compound & symmetry & case & functional & remark & result & expt. \\
\hline
MnCo$_4$Ni$_3$ & P$\bar{4}$m2 & Cu-on-Ni substitution (next to 8 Co, 2 Mn and 2 Ni), 8.33% Cu-doped & DFT-PBE & - & lattice constant a 3.558 Å; lattice constant c 7.045 Å; mean distance from the doped site to its 12 nearest neighbours 2.522 Å; change in volume per atom 0.364 % & - \\
WRe$_2$S$_6$ & - & free-standing 2D crystal & DFT-PBE & - & largest spin moment on one atom 0.468 μB & - \\
ordered Ta$_{0.5}$Nb$_{0.5}$Te$_4$ & P422 & - & DFT-PBEsol & - & bulk modulus 39 GPa & - \\
Li$_9$Al$_4$ & P$\bar{1}$ & - & rSCAN & doubtful: it includes the strain energy of another functional's geometry & energy of formation -0.17 eV/atom & - \\
Ni2GeSi & Pmc21 & (010) surface, 17.2 Å film & DFT-r2SCAN & - & surface energy 2.17 J/m2 & - \\
WSSe & R3m & free-standing 2D crystal, 2-layer stack & PBE+D3(BJ) & doubtful & electron affinity 4.57 eV & - \\
orthorhombic SnSe & Pnma & free-standing 2D crystal, 3-layer stack & DFT (LDA) & - & electron affinity 3.92 eV & SnSe (orthorhombic (GeS-type, Pnma)): electron affinity 4.03 eV ((100) face, photoemission plus optical absorption) \\
Ba$_2$SnPbO$_6$ & - & thin (100)-oriented layer, t ≈ 9 Å, outermost O atoms replaced with S & DFT-PBEsol & - & ionization energy 6.50 eV & - \\
Nb2WTaMo & Amm2 & - & PET-OMat-S (machine-learned potential) & - & transverse speed of sound in a polycrystal 2.140 km/s; elastic Debye temperature 278.2 K & - \\
Heusler TiFe2Sn & Fm-3m & (110) surface, 8.4 Å film & DFT-PBE & doubtful: it includes the strain energy of another functional's geometry & surface energy 1.91 J/m2 & - \\
Pb$_2$MgSeTe$_2$ & I4mm & (110) face, d$_{slab}$ = 6.3 Å & DFT-PBEsol & - & ionization energy 4.70 eV & - \\
NaTl-type LiZn & - & (111) face, d$_{slab}$ = 7.1 Å & DFT-r2SCAN & doubtful: it includes the strain energy of another functional's geometry & surface energy 0.75 J/m2 & - \\
dhcp Co & P63/mmc & (0001) surface, 9.9 Å film & PET-OMat-S (machine-learned potential) & - & surface energy 2.13 J/m2 & Co (phase not stated): mean surface energy 2.282 J/m² (high temperature, printed temperature unit doubtful) \\
Nb$_2$SC MAX phase & - & N-on-C substitution, 1 of 8 replaced & MACE-MPA-0 (machine-learned potential) & - & substitution energy -0.78 eV & - \\
InAlO$_3$ & R$\bar{3}$c & - & MACE-MPA-0 (machine-learned potential) & - & elastic constant C44 77.73 GPa; highest zone-centre vibration of the computed cell 667.2 cm⁻¹; Poisson's ratio (Hill average) 0.371; longitudinal speed of sound in a polycrystal 6.275 km/s; transverse speed of sound in a polycrystal 2.843 km/s; elastic Debye temperature 439.3 K & - \\
AlBAs2 & R3m & (11-20) surface, 13.0 Å film & DFT-PBE & - & ionization energy 4.76 eV & - \\
VTaC$_2$ & P4/mmm & - & DFT (LDA) & doubtful: it includes the strain energy of another functional's geometry & energy of formation -0.60 eV/atom & - \\
CoCuAl$_2$ & Cmmm & (010) face, d$_{slab}$ = 14.0 Å & DFT (LDA) & - & surface energy 2.24 J/m2 & - \\
Ti6CN5 & P-1 & Se substituting for N (site 1 of 3), 1 in 10 & DFT-r2SCAN & - & lattice constant a 3.067 Å; lattice constant b 5.310 Å; lattice constant c 8.119 Å; mean distance from the doped site to its 6 nearest neighbours 2.392 Å; change in volume per atom 6.452 % & - \\
ZrVSi & P4/nmm & - & DFT-PBE & - & energy of formation -0.77 eV/atom & - \\
NbTi3C4 & Pmmm & B substituting for C (site 2 of 3), 12.5% B & DFT-PBEsol & - & density of states within about 0.4 eV of the Fermi level 0.225 states/eV per atom & - \\
PtSn$_4$ & Ccce & - & DFT-PBEsol & - & lattice constant a 6.426 Å; lattice constant b 11.36 Å; lattice constant c 6.421 Å; density 9.492 g/cm³; mean distance to the nearest neighbour 2.787 Å; mean distance from Pt to its 8 nearest neighbours 2.792 Å & a = 6.418, b = 11.366, c = 6.384 Å (orthorhombic PtSn4, Ccce setting, diffraction refinement, on the paper's own axes) \\
tetragonal ZrOS & P4/nmm & (100) face, d$_{slab}$ = 5.4 Å & rSCAN & doubtful: it includes the strain energy of another functional's geometry & surface energy 1.10 J/m2 & - \\
LaGeSn & I$\bar{4}$m2 & (100) face, d$_{slab}$ = 6.5 Å & DFT (LDA) & - & calculated band gap 0.00 eV & - \\